Simulation summary

compound; symmetry; case; method; remark; result; observed
Ta4AlPb; I422; -; r²SCAN; -; computed band gap Eg 0.00 eV; -
Ba3SrTi4O10; No. 139; -; rMS-RPBEl; -; magnetization M 0.06 μB per atom; -
ZrTaSnS6; Cm; +0.5% biaxial strain in the (001) plane; rev-vdW-DF2; -; "average DOS within approximately ±0.2 eV of the Fermi level 0.263 states/eV per atom; energy difference ΔE with respect to the unstrained lattice 0.223 meV atom⁻¹; average of the two in-plane principal stresses (tension taken as positive) 0.390 GPa"; -
Al7N3Sb2As2; No. 1; -; PBEsol; doubtful; electron band mass 0.40 m_e; -
Ag3ZrSe4; No. 7; -; vdW-DF3-opt1; doubtful: it includes the strain energy of another functional's geometry; enthalpy of formation -0.36 eV per atom; -
CaS2C2O6F6; No. 148; under biaxial strain of +2.4% in the (0001) plane, other dimensions fixed; evGW@r²SCAN; -; computed Eg (direct) 11.35 eV; -
Fe6CGe2; P-62m; -; rMGGAC; -; magnetization M 1.48 μB per atom; -
C14 Laves phase TiCr2; -; under biaxial strain of -0.75% in the (10-10) plane; HSE06; -; "average DOS within approximately ±0.4 eV of the Fermi level 0.432 states/eV per atom; energy difference ΔE with respect to the unstrained lattice 1.697 meV atom⁻¹; average of the two in-plane principal stresses (tension taken as positive) -2.769 GPa"; -
Fe2C; I4/mcm; -; r²SCAN; -; "average DOS within approximately ±0.2 eV of the Fermi level 0.753 states/eV per atom; spin polarization near the Fermi level -8.61 %; largest local magnetic moment (spin contribution) 2.439 μ_B"; -
Ga4AsBi3; No. 215; -; r²SCAN; -; computed band gap Eg 0.00 eV; -
Os2Fe4GaSn; No. 38; -; rVV10; doubtful: it includes the strain energy of another functional's geometry; enthalpy of formation 0.20 eV per atom; -
FeCo4Cu3; No. 47; under biaxial strain of +1% in the (100) plane; PET-OMat-S (machine-learned potential); -; atomic volume 11.4 Å^3/atom; -
TaHf7; No. 139; -; HSE06; -; lowest Γ-point phonon frequency excluding acoustic modes (imaginary reported as negative) -91.30 cm⁻¹; -
W2Ru7Ir; No. 156; -; r²SCAN; -; enthalpy of formation 0.02 eV per atom; -
rutile manganese(IV) oxide; -; under biaxial strain of -0.75% in the (001) plane; MACE-MPA-0 (machine-learned potential); -; "energy difference ΔE with respect to the unstrained lattice 0.946 meV atom⁻¹; average of the two in-plane principal stresses (tension taken as positive) -2.119 GPa"; -
Ta3SBr7; Cm; -3% uniaxial strain along [010]; HSE06+D3(BJ); -; "photon energy at which the absorption coefficient reaches 10 μm⁻¹ 1.708 eV; optical reflectance for 589 nm light 14.92 %; refractive index at a wavelength of 589 nm 2.231; optical constant k at λ = 589 nm 0.222; refractive index at a wavelength of 193 nm 2.403; optical constant k at λ = 193 nm 0.807"; -
Ge3SiC2; Cm; -; PET-OMat-S (machine-learned potential); -; "Voigt–Reuss–Hill shear modulus 73.59 GPa; E_VRH 182.5 GPa; VRH Poisson's ratio 0.240; vL (polycrystal) 6.588 km s⁻¹; transverse sound velocity vt of the polycrystalline aggregate 3.853 km s⁻¹; Debye temperature derived from elastic moduli 515.0 K"; -
VReSe2Te2; No. 187; -; rev-vdW-DF2; -; "mass per unit volume 7.878 g/cm³; ⟨dNN⟩ 2.609 Å; a-axis lattice constant 3.480 Å; cell length c 13.07 Å; mean distance d_avg of the 6 nearest atoms from the V site 2.679 Å"; -
Ca2GeSe4; No. 65; with the lattice vectors of Ca2SnSe4; r²SCAN; -; median optical transition energy E_med 4.226 eV; -
NbSSe; No. 156; -; LDA; -; average DOS within approximately ±0.2 eV of the Fermi level 0.961 states/eV per atom; -
HfNbSeTe3; No. 6; -; r²SCAN; -; average DOS within approximately ±0.2 eV of the Fermi level 0.503 states/eV per atom; -
tetragonal perovskite potassium trifluoromanganate; No. 140; -; PET-OMat-S+D3(BJ) (machine-learned potential); not the ground state; atomic volume 15.0 Å^3/atom; KMnF3 (Pm-3m): volume 14.70 Å³/atom (298 K, diffraction)
Ti4IrAu; No. 123; -; SevenNet-0 (machine-learned potential); -; "Voigt–Reuss–Hill shear modulus 34.13 GPa; E_VRH 95.56 GPa; C11 191.8 GPa; C12 145.9 GPa; C13 143.2 GPa; C33 185.1 GPa"; -
HfNbC2; No. 123; -; r²SCAN; -; "mass per unit volume 10.40 g/cm³; ⟨dNN⟩ 2.272 Å; a-axis lattice constant 3.222 Å; cell length c 4.545 Å; mean distance d_avg of the 6 nearest atoms from the Hf site 2.276 Å"; -
Zr3TiO8; No. 121; under biaxial strain of +0.8% in the (001) plane; HLE17; -; computed Eg (direct) 3.544 eV; -
Cu2HfP2; P-3m1; -0.5% biaxial strain in the (0001) plane; PET-OMAD-S (machine-learned potential); -; lowest Γ-point phonon frequency excluding acoustic modes (imaginary reported as negative) 105.7 cm⁻¹; -
molybdenum(VI) fluoride; No. 229; at a pressure of 6 GPa; HSE06+D3; -; computed Eg (direct) 6.199 eV; -
La2Ni4ZnGa3; No. 115; +2.4% axial strain in the [110] direction; PBEsol; doubtful; energy difference ΔE with respect to the unstrained lattice 0.101 meV atom⁻¹; -
Nb2VW3; No. 123; -; r²SCAN; -; "mass per unit volume 13.61 g/cm³; ⟨dNN⟩ 2.736 Å; a-axis lattice constant 3.180 Å; cell length c 9.511 Å; mean distance d_avg of the 14 nearest atoms from the Nb site 2.951 Å"; -
Ir4CuAl3; No. 47; -; SG4; -; average DOS within approximately ±0.2 eV of the Fermi level 0.383 states/eV per atom; -
scandium sesquioxide; No. 61; under biaxial strain of +1.2% in the (100) plane; HSE06; -; electron band mass 2.36 m_e; -
CaIr2In7; I4/mmm; -; optB88-vdW; doubtful: it includes the strain energy of another functional's geometry; enthalpy of formation -0.25 eV per atom; -